Calculated properties

Experimentally, NaAsSe2 (Pc) has an optical gap of 1.87 eV (roughly, from a Tauc plot that assumes a direct gap, at room temperature, by diffuse reflectance, on a powder). According to HSE06@PBE, rhombohedral NaAsSe2 (space group R-3m, #166) has a computed minimum direct band gap of 1.877 eV.